First-principles data

Compound; Space group; System; Method; Remark; Result; experimental value
monoclinic Sr2SiSe5; Cm, No. 8; -; PBEsol; -; E_form -1.12 eV atom⁻¹; -
orthorhombic ordered AlAs0.5Sb0.5; Pmn2_1, No. 31; -; WC; doubtful: it includes the strain energy of another functional's geometry; E_form -0.28 eV atom⁻¹; -
zinc-blende ZnSe; F-43m; +2.25% uniaxial strain along [110]; r2SCAN; -; atomic volume 22.9 A^3/atom; unstrained ZnSe (F-43m): volume 22.76 Å³/atom (diffraction)
white tin (Sn); -; [110] axis strained uniaxially by -3%; r2SCAN; -; "density of states within about 0.2 eV of the Fermi energy 0.438 states/eV per atom; Fermi velocity averaged over the Fermi surface 13.17 10⁵ m/s; intraband plasma frequency ωp (isotropic average) 8.939 eV; directionally averaged resistivity–mean free path product 8.880 10⁻¹⁶ Ω m²; elastic strain energy 6.114 meV/atom; axial stress under uniaxial loading (tensile positive) -2.592 GPa"; -
trigonal Cd2Hg4STe5; P3m1, No. 156; -; SOGGA; without LO-TO splitting; highest phonon wavenumber at q = 0 (without LO–TO splitting) 264 cm^-1; -
tetragonal SrCdBiF; P4/nmm, No. 129; [110] axis strained uniaxially by -1%; r2SCAN; -; "elastic strain energy 0.331 meV/atom; axial stress under uniaxial loading (tensile positive) -0.431 GPa"; -
tetragonal NaAg3Cl3Br; P4/mmm, No. 123; -; DD-r2SCANH; -; calculated band gap 3.25 eV; -
zinc-blende MgSe; F-43m; +2.4% biaxial strain in the (001) plane; r2SCAN; -; atomic volume 26.5 A^3/atom; -
rhombohedral V2CSn; R-3m, No. 166; -; LDA; -; "density of states within about 0.2 eV of the Fermi energy 0.965 states/eV per atom; Fermi velocity averaged over the Fermi surface 3.057 10⁵ m/s"; -
trigonal BaBeSbH; P3m1, No. 156; with the lattice vectors of SrBeSbH; r2SCAN; -; "lowest zone-centre optic mode frequency (negative when imaginary) 129.0 cm^-1; average high-frequency dielectric constant 9.360; long-wavelength refractive index n∞ averaged over polarisation directions 3.059; signed birefringence (nε − nω) -0.268"; -
orthorhombic Cu2CdGeS2Se2; Fmm2, No. 42; -; HSE06; without LO-TO splitting; highest phonon wavenumber at q = 0 (without LO–TO splitting) 359 cm^-1; -
orthorhombic Al3PAsSb; C222_1, No. 20; at 1.5 GPa; r2SCAN; -; atomic volume 23.5 A^3/atom; -